Q: What does LDA (VWN) give for L12 Pd3Fe(111) in Pm-3m (4.5 Å slab) (remark: doubtful: it includes the strain energy of another functional's geometry)?
A: The surface energy is 1.92 J/m².

Q: What does SevenNet-0+D3(BJ) (machine-learned potential) give for a neutral Sb-on-Bi antisite (site 3 of 3) in Bi3SbTe6 in Cm (30-atom cell, from the pure elements)?
A: The formation energy is 0.26 eV.

Q: What does PBE give for PdSe2(010) in Pa-3 (6.3 Å slab)?
A: The work function is 5.11 eV.
In the lab, PdSe2 (puckered pentagonal layered, Pbca) shows a work function of 4.88 eV (film, 20 layers, Kelvin probe force microscopy).

Task: estimate the PBEsol result for the (111) surface of LiGa3 in Pm-3m (4.6 Å film).
Answer: mean distance to the nearest neighbour 2.768 Å, distance between the film's outermost nuclei 2.876 Å and shortest distance between two atoms 2.743 Å

Q: What does LDA give for CuTlSe2(110) in I-42d (6.2 Å slab)?
A: The electron affinity is 4.86 eV.

Task: estimate the r2SCAN result for Mn_Ir in hcp Ir (6.25% Mn substitution).
Answer: density of states within about 0.4 eV of the Fermi level 1.094 states/eV per atom, spin polarisation near the Fermi level 3.24 %, net spin moment of the cell 3.056 μB and largest spin moment on one atom 3.680 μB

Q: What does PBEsol give for HfZr2Si3N8 in Pm?
A: The mean distance from Zr to its 4 nearest neighbours is 2.006 Å.

Q: What does WC give for PtPd2 in I4/mmm?
A: The computed band gap is 0.00 eV.

Q: What does vdW-DF-C09 give for the (001) surface of galena (PbS) in Fm-3m (14.8 Å film) (remark: doubtful: it includes the strain energy of another functional's geometry)?
A: The surface energy is 0.47 J/m².

Task: estimate the PET-OMAD-S (machine-learned potential) result for LiAlS2 in R3m (remark: without LO-TO splitting).
Answer: highest zone-center phonon frequency 560 cm⁻¹

Q: What does HSE06 give for TiSiO4(100) in Cmmm (12.6 Å slab)?
A: The computed smallest direct gap is 2.873 eV.

Task: estimate the PBEsol result for CsInTe3(010) in P2_1/c (6.6 Å slab) (remark: doubtful).
Answer: shortest distance between two atoms 2.763 Å

Task: estimate the r2SCAN result for NbRh(110) in P4/mmm (4.0 Å slab).
Answer: work function 4.19 eV

Task: estimate the HSEsol result for Ag3Cr3Se2STe3 in Cm (remark: doubtful: it includes the strain energy of another functional's geometry).
Answer: energy of mixing from AgCrSeTe and AgCrSTe in the R3m structure 0.238 meV/atom

Q: What does HSE06 give for a free-standing 2D crystal of HfSn2STe3Se2?
A: The computed band gap is 0.00 eV.

Q: What does revPBE give for IrCoNiSi6 in I4mm (remark: doubtful: it includes the strain energy of another functional's geometry)?
A: The formation energy is -0.39 eV per atom.

Task: estimate the PBE result for Be4SeS3 in P-43m.
Answer: static dielectric constant 7.5

Task: estimate the PBEsol result for SnHf3O8(001) in Immm (6.8 Å slab).
Answer: computed smallest direct gap 3.186 eV

Task: estimate the r2SCAN result for ScIn2N3 in Immm.
Answer: mean distance from In to its 6 nearest neighbours 2.320 Å

Q: What does PET-OMat-S (machine-learned potential) give for MnFe2Ni in Pmmm?
A: The bulk modulus is 128 GPa.

Q: What does PBEsol give for the (11-20) surface of In4NAs3 in R3m (4.1 Å film)?
A: The ionization potential is 5.18 eV.

Task: estimate the PBE+D3(BJ) result for BiSbTe3 in P2/m.
Answer: formation energy -0.17 eV per atom

Q: What does PBE+D3(BJ) give for a free-standing 2D crystal of CdBrI in P3m1 (layer count 2)?
A: The mean distance to the nearest neighbour is 2.882 Å, the height between the outermost atoms is 9.897 Å and the mean spacing of the layers is 6.581 Å.

Task: estimate the PBE+D3 result for MgZnSiO4 in Imma.
Answer: volume 9.8 Å³ per atom